Simulation summary

nickel monoaluminide [P3m1, trigonal]
functional: DFT (PBEsol)
bulk resistivity at room temperature: 16.1 μΩ-cm
lab value: NiAl (Pm-3m): resistivity 9.8 μΩ cm (295 K)